Computed values

We ran PBEsol on Ba2ZrTiO6 [No. 123] ((001) biaxial strain, ε∥ = +2.4%, ε⊥ = 0) (remark: doubtful) and found that its harmonic mean of the directional hole effective masses is 1.256 m0 and its energy difference ΔE with respect to the unstrained lattice is 18.25 meV/atom.
When Cu4In3AlO8 [No. 10] (under uniaxial strain of +1% in the [001] direction) is calculated with PBEsol, the calculated direct band gap is 0.525 eV.
We ran PBEsol on CuNi2O3 [No. 12] (under uniaxial strain of -2.4% in the [001] direction) and found that its unit-cell parameter a is 5.128 angstrom, its unit-cell edge length b is 8.869 angstrom, its cell parameter along the c axis is 4.972 angstrom, its ρ is 7.167 g/cm³, its mean NN distance is 1.996 angstrom and its shortest Ni–X distance (X in the first shell) is 1.984 angstrom.
When a sheet of SnSSe is calculated with PBEsol, the unit-cell parameter a is 3.720 angstrom, the mean NN distance is 2.623 angstrom and the distance between the outermost atomic planes is 3.061 angstrom.
We ran PET-OMat-S (machine-learned potential) on HfTi2VO8 [No. 3] (under uniaxial strain of +2% in the [010] direction) and found that its volume is 12.4 Å³ per atom.
We ran PBEsol on ordered Sn0.5Si0.5O2 [No. 150] (at the lattice parameters of GeSiO4) and found that its harmonic mean of the directional hole effective masses is 1.157 m0.
We ran PBE on PtNi2Cu4 [R3m] (+1% uniaxial strain along [0001]) and found that its volume is 12.4 Å³ per atom.
We ran PBEsol on rutile TiO2 [P42/mnm] (+2% uniaxial strain along [001]) (remark: doubtful) and found that its wavenumber of the lowest-lying optical phonon at the Brillouin zone centre (negative if imaginary) is -73.38 cm⁻¹.
We ran PBE0 on Sn2CSi5 [No. 35] (remark: doubtful: the k-points may have missed a band edge, or a crossing of bands) and found that its calculated direct band gap is 0.416 eV.
When ZrFe4Sb2 [No. 136] is calculated with PBE, the maximum spin magnetic moment on a single atom is 2.120 Bohr magnetons.
When BiSbSe3 [No. 9] (-1% (100) biaxial strain) is calculated with WC, the energy difference ΔE with respect to the unstrained lattice is 1.328 meV/atom and the avg. in-plane stress (+ = tension) is -0.830 GPa.
We ran PBEsol on ordered Si0.5Ge0.3Sn0.2 [No. 160] and found that its ΔHf is 0.11 eV/atom.
We ran GW (G₀W₀@PBE) on zinc-blende AlAs [F-43m] and found that its calculated Eg is 2.07 eV. Measurements on it find a band gap of 2.16 eV (approximate).
We ran LDA on cuprite (cuprous oxide) and found that its volume is 12.2 Å³ per atom. Measurements on Cu2O (Pn-3m) find a volume of 12.97 Å³/atom (diffraction).
When HgZn3S2Se2 [No. 25] is calculated with r2SCAN, the harmonic mean of the directional hole effective masses is 0.294 m0.
When molybdenum trioxide-II [No. 11] (uniaxial [010] strain of +1%, laterally clamped) is calculated with HSE06@PBE, the calculated Eg is 3.30 eV. In experiments on unstrained MoO3 (Pnma), the band gap is 2.8 eV (powder, diffuse reflectance).
We ran r2SCAN on beta-Sn [I41/amd] and found that its DOS within ~0.2 eV of EF is 0.464 states/eV per atom and its average band velocity magnitude at EF is 13.02 10⁵ m/s.
We ran PBE0@PBE on a freestanding sheet of PbO (lead(II) oxide) (uniaxial strain of +2% parallel to the shortest primitive vector) and found that its conduction band minimum below the vacuum level is 1.67 eV.
We ran SevenNet-0 (machine-learned potential) on InGaAl2N4 [Cm] (-2% biaxial strain in the (001) plane) and found that its volume is 11.9 Å³ per atom.
We ran PBE on AgCuIn2 [No. 47] and found that its DOS within ~0.2 eV of EF is 0.307 states/eV per atom and its average band velocity magnitude at EF is 10.38 10⁵ m/s.
We ran LDA on Ta3VO10 [No. 6] (+1.2% (001) biaxial strain) (remark: doubtful) and found that its effective mass of electrons is 2.72 m0.
When ZrSi2O6 [No. 21] (under 3 GPa pressure) is calculated with PBE, the volume is 16.9 Å³ per atom.
We ran PBE on TiTaSi2 [No. 166] ((0001) biaxial strain, ε∥ = +2%, ε⊥ = 0) and found that its DOS within ~0.2 eV of EF is 0.645 states/eV per atom, its average band velocity magnitude at EF is 3.874 10⁵ m/s, its energy difference ΔE with respect to the unstrained lattice is 11.08 meV/atom and its avg. in-plane stress (+ = tension) is 5.198 GPa.
When Al3PAs2 [No. 156] (+1% (11-20) biaxial strain) is calculated with GFN1-xTB (tight binding), the volume is 21.8 Å³ per atom.